Simulation summary

DFT (LDA) run on Cr3Si (chromium silicide) (Fm-3m) finished: elastic Debye temperature = 555.0 K; vs measured: Cr3Si (Pm-3n): Debye temperature 439 K (film, Bloch-Grüneisen fit with parallel resistor, resistivity fit)
DFT (LDA) run on Rh-Sn compound RhSn2 (Cmce), under biaxial strain of -1% in the (010) plane finished: density of states within about 0.4 eV of the Fermi level = 0.386 states/eV per atom
DFT (LDA) run on ZrNiAs (zirconium nickel arsenide) (Cmcm), (001) biaxial strain, ε∥ = +1.6%, ε⊥ = 0 finished: density of states within about 0.2 eV of the Fermi level = 0.857 states/eV per atom
PET-OMat-S (machine-learned potential) run on Sc5Fe4Ga (P4/mmm) finished: formation energy = -0.16 eV/atom
B1WC run on ClHSTi (R3m), under biaxial strain of +1.6% in the (0001) plane finished: computed band gap = 2.18 eV
DFT (PBEsol) run on Ir2PtNi (Pmm2) finished: lowest optical phonon at the zone centre (negative if imaginary) = 96.88 cm⁻¹
HSEsol run on BCdLiN2 (I-4m2) finished: elastic Debye temperature = 333.9 K
DD-RSH-CAM run on naphthalene (C10H8), at p = 1 GPa finished: computed smallest direct gap = 5.285 eV; vs measured: C10H8 (P21/c) at ambient pressure: band gap 5.0 eV (lower end of the quoted range of measured gaps)